Computed values

Crystal & Symmetry & System & Theory & Remark & Volume [Å³/atom] & experiment \\
\hline
Cu$_{2}$NiSn & P4/mmm & uniaxially strained by -3% along [110] & CHGNet 0.3.0 (machine-learned potential) & - & 14 & unstrained Cu2NiSn (Fm-3m): volume = 13.26 Å³/atom (diffraction) \\
In$_{2}$S$_{3}$ & Cc & uniaxially strained by -3% along [010] & r²SCAN & - & 26 & unstrained In2S3 (R-3c): volume = 21.83 Å³/atom (diffraction) \\
HgIn4As4Se & R3m & - & PET-OMat-S+D3(BJ) (machine-learned potential) & - & 29 & - \\
Y$_{3}$Ni$_{2}$Ag$_{3}$ & P$\bar{6}$2m & - & r²SCAN & - & 20 & - \\
LaMnTiSn$_{2}$ & I$\bar{4}$m2 & - & MACE-MPA-0 (machine-learned potential) & - & 24 & - \\
Hf$_{2}$ZrGe$_{2}$ & P4/mbm & - & BEEF-vdW & - & 19 & - \\
RuAg2Cu3 & P3m1 & +2.4% biaxial strain in the (0001) plane & MACE-MPA-0 (machine-learned potential) & - & 15 & - \\
SrGa$_{2}$ & P6/mmm & - & r²SCAN & - & 26 & - \\
Hf8Zn & I4/mmm & at 3 GPa & PET-MAD-S 1.6 (machine-learned potential) & - & 21 & - \\
Ga$_{5}$Al$_{3}$PSb$_{7}$ & Pmm2 & - & PET-OMAD-S (machine-learned potential) & - & 28 & - \\
Fe$_{5}$PdNi$_{6}$ & Cmmm & - & PET-OMat-S (machine-learned potential) & - & 12 & - \\
C$_{18}$H$_{12}$N$_{2}$O$_{2}$ & C2 & at p = 4 GPa & rVV10 & - & 8 & - \\
ZrGeO4 & P4/nbm & +1% biaxial strain in the (001) plane & HSE06 & - & 10 & unstrained ZrGeO4 (I41/a): volume = 10.41 Å³/atom (diffraction) \\
ScTe$_{4}$ & P4/mcc & - & PBEsol & - & 30 & - \\
CCl$_{3}$F$_{3}$Si & C2/m & uniaxially strained by +2.4% along [100] & HSE06+D3 & - & 22 & unstrained CCl3F3Si (C2/m): volume = 21.24 Å³/atom (diffraction) \\
Pb$_{2}$TiBiSe$_{6}$ & R$\bar{3}$ & (0001) biaxial strain, ε = -3% & PBEsol & - & 27 & - \\
Li$_{6}$UO$_{6}$ & R$\bar{3}$m & (0001) biaxial strain, ε = +3% & PBEsol+U+SOC & - & 12 & unstrained Li6UO6 (R-3m): volume = 11.35 Å³/atom (diffraction) \\
GaAl$_{4}$P$_{4}$Bi & R3m & - & PET-OMAD-S (machine-learned potential) & - & 22 & - \\
PtS2 & Pnnm & - & mBEEF & - & 18 & PtS2 (P-3m1): volume = 18.26 Å³/atom (diffraction) \\
K2NiF4-type Sr$_{2}$HfO$_{4}$ & - & - & vdW-DF3-opt2 & - & 15 & - \\
CrFe3Te4 & P-43m & -3% biaxial strain in the (001) plane & CHGNet 0.3.0 (machine-learned potential) & - & 21 & - \\
Mn$_{2}$Fe$_{3}$Pt$_{2}$Ni$_{3}$ & P4/mmm & - & PBEsol & doubtful & 12 & - \\
Ba3SnHf2O9 & P4/mmm & at 1.5 GPa & PBEsol & - & 14 & - \\
Pb$_{4}$Sn$_{2}$S$_{3}$Se$_{3}$ & Cm & - & MACE-MPA-0 (machine-learned potential) & - & 28 & - \\
TeAsCl & P3m1 & - & PBEsol+D3(BJ) & - & 25 & - \\
WNi$_{4}$Al$_{3}$ & I4/mmm & uniaxially strained by -2% along [001] & r2SCAN+rVV10 & - & 12 & - \\
cubic U$_{3}$Si & - & - & r2SCAN-L & - & 20 & volume = 20.52 Å³/atom (diffraction) \\
AuCu$_{2}$Sn$_{4}$ & C2/m & - & HISS & - & 21 & - \\
CS2 & Pnma & - & rVV10 & - & 25 & - \\
In5Al2As3Sb4 & R3m & - & PET-OMAD-S (machine-learned potential) & - & 30 & - \\
Ba$_{2}$LaIrO$_{6}$ & C2/m & (001) biaxial strain, ε = -0.5% & CHGNet 0.3.0 (machine-learned potential) & - & 16 & - \\
Fe$_{3}$N$_{2}$ & R$\bar{3}$c & 120° magnetic order & AM05 & - & 8 & - \\